| Compound | Space group | Functional | Remark | top zone-centre optical mode [cm-1] | observed |
|---|---|---|---|---|---|
| monoclinic thorium(IV) selenite | C2/c | r2SCAN+rVV10 | without LO-TO splitting | 850 | - |
| tetragonal ordered Ba0.5Sr0.5ZrO3 | I-42m | HSE06 hybrid DFT | without LO-TO splitting | 806 | - |
| Li2MgGeO4 | Pc | r2SCAN meta-GGA | without LO-TO splitting | 767 | - |
| orthorhombic scandium oxide bromide | Pmmn | r2SCAN+rVV10 | without LO-TO splitting | 583 | - |
| rhombohedral Lu3O6Sc | R-3 | HSE06 hybrid DFT | without LO-TO splitting | 661 | - |
| orthorhombic lead dihydroxide | Fdd2 | r2SCAN+rVV10 | without LO-TO splitting | 3552 | - |
| monoclinic dirhodium trioxide | C2/m | r2SCAN meta-GGA | without LO-TO splitting | 594 | - |
| cubic Ba2Rb2Te3 | I213 | r2SCAN+rVV10 | without LO-TO splitting | 104 | - |
| tetragonal FLuS | P4/nmm | r2SCAN meta-GGA | without LO-TO splitting | 379 | - |
| hexagonal CsLuS2 | P63/mmc | r2SCAN meta-GGA | without LO-TO splitting | 289 | - |
| zircon-type tantalum orthoborate | - | r2SCAN meta-GGA | without LO-TO splitting | 1004 | - |
| hexagonal AcRbS2 | P63/mmc | HSE06 hybrid DFT | without LO-TO splitting | 253 | - |
| Li4H(NH2)3 | P1 | HSE06 hybrid DFT | without LO-TO splitting | 3548 | - |
| cubic sodium monosilicide | P-43n | r2SCAN meta-GGA | without LO-TO splitting | 502 | NaSi (C2/c): highest zone-centre phonon = 480 cm⁻¹ (powder, Raman at ambient conditions) |
| CsPF6 | R-3m | r2SCAN+rVV10 | without LO-TO splitting | 811 | - |
| tetragonal BeLu2O5Sr | I4/mcm | r2SCAN meta-GGA | without LO-TO splitting | 714 | - |
| Ag2GeS3 | Cmc21 | r2SCAN meta-GGA | without LO-TO splitting | 415 | - |
| tetragonal BaO6Pa2 | I4/mmm | r2SCAN meta-GGA | without LO-TO splitting | 623 | - |
| Li2ZnSiS4 | I-4 | r2SCAN meta-GGA | without LO-TO splitting | 510 | - |
| KBaNbO4 | C2/m | r2SCAN meta-GGA | without LO-TO splitting | 831 | - |
| LiTaO2 | P63/mmc | r2SCAN meta-GGA | without LO-TO splitting | 694 | - |
| rhombohedral Al2B2MgO7 | R-3c | HSE06 hybrid DFT | without LO-TO splitting | 1303 | - |
| tetragonal beryllium difluoride | I-4m2 | r2SCAN meta-GGA | without LO-TO splitting | 948 | - |
| hexagonal Cu3KNa2Te3 | P-6m2 | r2SCAN+rVV10 | without LO-TO splitting | 192 | - |